DFT results

formula, space group, functional, volume [Å3/atom], measured
Th2MnN3, Immm, r2SCAN+rVV10, 14, -
Sr5CsN10, Cmmm, r2SCAN+rVV10, 18, -
Lu3MgAs3Te, P4/nmm, r2SCAN+rVV10, 23, -
Hf20CsHTe8, Pmm2, r2SCAN+rVV10, 28, -
ordered Ga0.5Al0.5As, Pna2_1, DFT (r2SCAN), 23, -
ordered In0.5Ga0.5N, Pna2_1, DFT (r2SCAN), 13, -
TiMg2B4, R-3m, DFT (r2SCAN), 11, -
Ir4ThCsGe4, P4/mmm, DFT (r2SCAN), 22, -
Ni5Sc3B2, P4/mbm, DFT (r2SCAN), 12, -
Sn2ZrO6, Cmmm, hybrid DFT (HSE06), 12, -
MAX-phase SnHf2N, -, DFT (PBEsol), 16, -
AlCdMgSi2N5, P1, hybrid DFT (HSE06), 11, -
MoLaN3, Pna2_1, DFT (r2SCAN), 13, -
A-type Pm2O3, -, DFT (r2SCAN), 15, -
Dy2O3, R-3c, DFT (r2SCAN), 14, Dy2O3 (Ia-3): volume = 15.01 Å³/atom (diffraction)
CaSnF6, P42/m, rev-vdW-DF2, 13, -
Sn6Au5CuLi11Na, P3m1, r2SCAN+rVV10, 17, -
HfMgAs2, I4_1/amd, DFT (r2SCAN), 20, -
Ir2W, Pbcm, DFT (r2SCAN), 15, -
Hg2Rh4Mg3H, I4/mmm, DFT (r2SCAN), 15, -
Re2Ta3Mg2Na, P4/mmm, DFT (r2SCAN), 20, -
In2Te3O9, P6_3/m, DFT (PBEsol), 23, -
La3Te3S, R3c, r2SCAN+rVV10, 30, -
Ta8BaSe5, Cmmm, DFT (r2SCAN), 21, -